- CrB-type tantalum monoboride, (001)-oriented surface, 4.7 Å slab: PBEsol DOS near EF (about ±0.2 eV) 0.385 states/eV per atom
- indium gallium zinc oxide (R3m): LDA calculated band gap Eg 1.32 eV [experiment: InGaZnO4 (R-3m): band gap 3.5 eV (single crystal)]
- SnGe2SeTe2 (P3m1), neutral Se vacancy, 24-atom cell, from the pure elements: AM05 ΔEf 2.27 eV
- Nb3S4 (P63/m): revPBE (remark: doubtful) DOS near EF (about ±0.4 eV) 0.385 states/eV per atom
- Cd4ZnTe5 (R3m), (11-20)-oriented surface, 9.1 Å slab: HSE06 conduction band minimum below the vacuum level 3.57 eV
- MgCdZnO3 (P3m1), (11-20) surface, 7.8 Å film: r²SCAN conduction band minimum below the vacuum level 4.63 eV
- 4H-cadmium(II) iodide (P63mc), Se incorporated on the I sublattice (SeI) (site 1 of 2), 1 out of 16: MACE-MPA-0+D3(BJ) (machine-learned potential) substitution energy E_sub 1.31 eV
- AuCuSn2 (P-3m1), (11-20)-oriented surface, 4.2 Å slab: PET-MAD-S 1.6 (machine-learned potential) surface energy γ 0.76 J/m^2
- Hg2In (I4/mmm), (100) surface, 7.3 Å film: PET-OMat-S (machine-learned potential) surface energy γ 0.27 J/m^2
- wittichenite (Cu3BiS3), I incorporated on the S sublattice (IS) (site 2 of 3), 1 out of 12: PBE substitution energy E_sub 0.90 eV
- Pb3GeSe4 (I4/mmm): LDA (VWN) (remark: doubtful: the gap is so narrow that the bands may be crossed or inverted) calculated band gap Eg 0.07 eV
- 2H-GaCuO2 (P63/mmc): PBE average volume per atom 11.4 A^3/atom [experiment: GaCuO2 (R-3m): volume 11.32 Å³/atom (diffraction)]
- Td-tungsten(IV) selenide, 2D sheet, 1L: PBE+D3(BJ) work function Φ 4.91 eV [experiment: WSe2 (P63/mmc): work function 3.95 eV (monolayer, film, UPS)]
- FePtNi (P3m1), (11-20) surface, 4.0 Å film: LDA DOS near EF (about ±0.2 eV) 1.235 states/eV per atom, electron spin polarization in an energy window around EF -60.92 %, largest atomic spin magnetic moment 3.046 Bohr magnetons
- Si4GeSn3 (P2), Sb incorporated on the Sn sublattice (SbSn) (next to 2 Si and 2 Sn), 1 out of 12: r²SCAN substitution energy E_sub 0.43 eV
- Pt3CuAl4 (R3), Co incorporated on the Cu sublattice (CoCu), 1 out of 4: PBEsol cell parameter a 6.827 Å, unit-cell edge length c 8.372 Å, avg. dopant–NN distance (7 neighbors) 2.502 Å, lattice volume change on a per-atom basis -0.711 %
- MnFe2Ni9 (P2/m), Pt substituting for Ni (site 2 of 4), 1 in 18: PBE cell parameter a 5.061 Å, cell parameter along the b axis 3.578 Å, unit-cell edge length c 8.001 Å, avg. dopant–NN distance (12 neighbors) 2.578 Å, lattice volume change on a per-atom basis 2.168 %
- lithium gallium sulfide (P3m1), (11-20)-oriented surface, 11.4 Å slab: PET-MAD-S 1.6 (machine-learned potential) surface energy γ 0.27 J/m^2
- WMoTe4 (P-6m2), neutral missing W atom (VW), relative to the pure elements, supercell of 24 atoms: MACE-MPA-0 (machine-learned potential) (remark: doubtful: it includes the strain energy of another functional's geometry) ΔEf 1.50 eV
- VTaC2 (R-3m), neutral V vacancy, 28-atom cell: r²SCAN average outward movement of the atoms coordinating the defect site 0.056 Å, greatest distance moved by any host atom 0.103 Å
- nickel antimonide sulfide (P213), (001)-oriented surface, 8.8 Å slab: r²SCAN DOS near EF (about ±0.2 eV) 0.448 states/eV per atom
- rock-salt lead(II) telluride, (110)-oriented surface, 13.7 Å slab: PBEsol conduction band minimum below the vacuum level 4.06 eV [experiment: PbTe (Fm-3m): electron affinity 4.6 eV (photoemission)]
- CoCuSi4 (R-3m), neutral missing Cu atom (VCu), supercell size: 24 atoms: PBE average outward movement of the atoms coordinating the defect site -0.106 Å, greatest distance moved by any host atom 0.268 Å
- Zr2S3Se (P3m1): PBE+D3(BJ) DOS near EF (about ±0.4 eV) 0.259 states/eV per atom